Simulation summary

| compound | symmetry | case | functional | remark | result | measured |
|---|---|---|---|---|---|---|
| Cs2RbNbOF5 | I4mm, No. 107 | - | r²SCAN | - | cell length a 6.672 Å; c-axis lattice parameter 9.351 Å; mass per unit volume 4.430 g/cm^3; average nearest-neighbor distance 2.310 Å | - |
| Ta-Ir-Mg compound TaIr3Mg2 | P4/mmm, No. 123 | at 5 gigapascals | r²SCAN | - | cell length a 3.153 Å; c-axis lattice parameter 9.045 Å; mass per unit volume 14.89 g/cm^3; average nearest-neighbor distance 2.656 Å; ⟨dNN⟩ (Mg site, 8-fold coordination) 2.701 Å | - |
| Al6NP4As | P3m1, No. 156 | at 8 gigapascals | HSE06 | - | cell length a 3.674 Å; c-axis lattice parameter 18.18 Å; mass per unit volume 2.928 g/cm^3; average nearest-neighbor distance 2.205 Å; minimum first-shell distance around Al 1.856 Å; first-shell Al bond distance (max.) 2.363 Å | - |
| RbKMoCl4Br2 | C2, No. 5 | uniaxially strained by -2.4% along [001] | r²SCAN | - | cell length a 9.788 Å; b-axis lattice constant 10.16 Å; c-axis lattice parameter 7.295 Å; mass per unit volume 3.291 g/cm^3; average nearest-neighbor distance 2.657 Å; minimum first-shell distance around Rb 3.487 Å | - |
| zirconium vanadium boride Zr2V2B3 | C2/m, No. 12 | +1% (010) biaxial strain | r²SCAN | - | cell length a 10.98 Å; b-axis lattice constant 3.348 Å; c-axis lattice parameter 5.496 Å; mass per unit volume 5.407 g/cm^3; average nearest-neighbor distance 2.195 Å; minimum first-shell distance around V 2.113 Å | - |
| vanadium silicide V5Si | Cmmm, No. 65 | at 5 gigapascals | r²SCAN | - | cell length a 4.039 Å; b-axis lattice constant 12.21 Å; c-axis lattice parameter 3.102 Å; mass per unit volume 6.139 g/cm^3; average nearest-neighbor distance 2.518 Å; ⟨dNN⟩ (V site, 12-fold coordination) 2.661 Å | - |
| Pu-Co compound PuCo3 | R-3m, No. 166 | +0.5% (0001) biaxial strain | PBEsol | doubtful | cell length a 4.833 Å; c-axis lattice parameter 23.86 Å; mass per unit volume 13.03 g/cm^3; average nearest-neighbor distance 2.503 Å; minimum first-shell distance around Pu 2.790 Å; first-shell Pu bond distance (max.) 3.353 Å | unstrained PuCo3 (PuNi3 type, R-3m): a = 5.003, c = 24.42 Å |
| Mn3Co4Pd | P-4m2 | - | r²SCAN | doubtful: two programs disagree under PBEsol | cell length a 3.669 Å; ⟨dNN⟩ (Pd site, 12-fold coordination) 2.676 Å | - |
| Co-Ni-Sn compound CoNi3Sn2 | P-3m1, No. 164 | -3.6% (0001) biaxial strain | r²SCAN | - | cell length a 4.070 Å; c-axis lattice parameter 5.366 Å; mass per unit volume 10.19 g/cm^3; average nearest-neighbor distance 2.460 Å; minimum first-shell distance around Sn 2.383 Å; first-shell Sn bond distance (max.) 2.796 Å | - |
| Ni-Cu-Ga compound Ni3Cu2Ga | Cmmm, No. 65 | uniaxially strained by +2% along [001] | r²SCAN | - | cell length a 3.653 Å; b-axis lattice constant 10.82 Å; c-axis lattice parameter 3.405 Å; mass per unit volume 9.198 g/cm^3; average nearest-neighbor distance 2.471 Å; minimum first-shell distance around Ga 2.475 Å | - |
| Ru-Ag-Cu compound Ru2AgCu3 | Amm2, No. 38 | - | r²SCAN | - | cell length a 4.459 Å; b-axis lattice constant 2.505 Å; c-axis lattice parameter 14.38 Å; mass per unit volume 10.35 g/cm^3; average nearest-neighbor distance 2.505 Å; minimum first-shell distance around Cu 2.505 Å | - |
| CS2 | P42/mnm | - | HSE06+D3 | - | cell length a 5.446 Å; c-axis lattice parameter 6.277 Å; mass per unit volume 1.358 g/cm^3; average nearest-neighbor distance 1.542 Å; minimum first-shell distance around C 1.542 Å; first-shell C bond distance (max.) 1.542 Å | CS2 (Cmce): density 1.554 g/cm³ |
| MgLa2SiO6 | R-3, No. 148 | -2.4% (0001) biaxial strain | HSE06 | - | cell length a 5.260 Å; c-axis lattice parameter 13.28 Å; mass per unit volume 6.674 g/cm^3; average nearest-neighbor distance 1.937 Å; minimum first-shell distance around La 2.477 Å; first-shell La bond distance (max.) 2.787 Å | - |
| LuVNO | P4/mmm, No. 123 | - | HSE06 | - | cell length a 3.254 Å; c-axis lattice parameter 4.481 Å; mass per unit volume 8.959 g/cm^3; average nearest-neighbor distance 2.240 Å | - |
| C32H22CuN8O4S4 | P1, No. 1 | at 4 gigapascals | rVV10 | - | cell length a 6.207 Å; b-axis lattice constant 10.04 Å; c-axis lattice parameter 11.39 Å; mass per unit volume 1.914 g/cm^3; average nearest-neighbor distance 1.204 Å; minimum first-shell distance around S 1.726 Å | C32H22CuN8O4S4 (P1): a = 6.966, b = 10.574, c = 12.026 Å (single crystal, 293 K, single-crystal X-ray diffraction, on the paper's own axes) |
| C50H60N4S2 | P-1, No. 2 | at 4 gigapascals | r2SCAN+D3(BJ) | - | cell length a 6.608 Å; b-axis lattice constant 7.095 Å; c-axis lattice parameter 19.29 Å; mass per unit volume 1.490 g/cm^3; average nearest-neighbor distance 1.135 Å; minimum first-shell distance around N 1.156 Å | C50H60N4S2 (P-1): a = 7.207, b = 7.742, c = 21.258 Å (293 K, X-ray diffraction, on the paper's own axes) |